Computed values

Ba8SrAg2 (C2/m) | DFT (r2SCAN) | volume 56.1 Å³/atom
C3H5KN2O5 (Pnnm) | r²SCAN+rVV10 | volume 9.9 Å³/atom; vs measured: volume 10.72 Å³/atom (296 K, diffraction)
Ga3Ni (Cmcm) | DFT (r2SCAN) | volume 14.7 Å³/atom
InMnCsF6 (Imma) | r²SCAN+U | volume 18.3 Å³/atom